* trigonal BaFe4O7 (P-31c, no. 163): r²SCAN+U mass density 4.91 g/cc, energy above the lowest-energy combination of other phases -15 meV per atom
* monoclinic ErS2 (P2_1/c, no. 14): DFT (PBEsol) E_form -1.82 eV atom⁻¹
* monoclinic PdAl2S4 (P2_1/c, no. 14): r²SCAN+rVV10 E_form -0.98 eV atom⁻¹
* monoclinic Ti8O11 (Cm, no. 8): r²SCAN+U E_form -2.98 eV atom⁻¹
* tetragonal Cu2ZnTiS4 (I-4, no. 82): r²SCAN, from the elastic constants longitudinal elastic wave velocity of the polycrystalline aggregate 5.36 km s⁻¹, vt (polycrystal) 2.47 km s⁻¹, Debye temperature (TD) derived from the elastic tensor 309 K
* La4NiPbSb3 (Immm): DFT (r2SCAN) mass density 6.83 g/cc, energy above the lowest-energy combination of other phases 56 meV per atom, cohesive energy Ec 4.58 eV atom⁻¹, DOS at the Fermi level 0.30 per eV per atom
* trigonal Bi2Sn2Te2S3 (P-3m1, no. 164): r²SCAN+rVV10 mass density 6.53 g/cc, energy above the lowest-energy combination of other phases 45 meV per atom, cohesive energy Ec 3.29 eV atom⁻¹
* Cs2NaAu (R-3m): DFT (PBE) E_form -0.12 eV atom⁻¹
* clinobarylite (BaBe2Si2O7): DFT (r2SCAN) E_form -3.16 eV atom⁻¹
* rhombohedral Sm2Rh17 (R-3m, no. 166): DFT (PBE) mass density 11.14 g/cc, energy above the lowest-energy combination of other phases 87 meV per atom, DOS at the Fermi level 1.82 per eV per atom
* monoclinic Ag2CO3 (C2/c, no. 15): optB86b-vdW mass density 5.94 g/cc, energy above the lowest-energy combination of other phases 26 meV per atom; vs measured: Ag2CO3 (P21/m): density 6077 kg/m³ (298 K)
* tetragonal TlS (I4/mcm): DD-r²SCANH with spin-orbit coupling DD-r²SCANH Eg(min. direct) − Eg(fundamental) 0.14 eV
* Li5TlSn (R3m): DFT (r2SCAN) E_form -0.37 eV atom⁻¹
* monoclinic LiMn2TeO6 (Pc, no. 7): DFT (PBE) theoretical energy gap 0.90 eV
* CaMg2FeH8 (P-3m1): hybrid DFT (HSE06) theoretical direct band gap 4.18 eV
* hexagonal UIr3B2 (P6/mmm, no. 191): DFT (r2SCAN) volume per atom 13.5 Å^3/atom; vs measured: volume 13.24 Å³/atom (diffraction)